| crystal | symmetry | case | functional | remark | result | observed |
|---|---|---|---|---|---|---|
| Na2UO4 | #139 | - | r²SCAN | - | volume 16 Å³/atom | Na2UO4 (Pccn): volume = 14.49 Å³/atom (diffraction) |
| CoAl7 | #225 | - | PET-OMat-S (machine-learned potential) | without LO-TO splitting | highest zone-center phonon frequency 388 cm-1 | - |
| white tin (Sn) | - | +1% equibiaxial strain in (110) | GFN1-xTB (tight binding) | - | lowest optical phonon at the zone centre (negative if imaginary) -56.73 cm⁻¹ | - |
| AlP | #136 | +3% equibiaxial strain in (100) | r2SCAN+D3(BJ)-ATM | - | calculated band gap 1.7 eV | unstrained AlP (F-43m): band gap = 2.45 eV (300 K, indirect absorption edge) |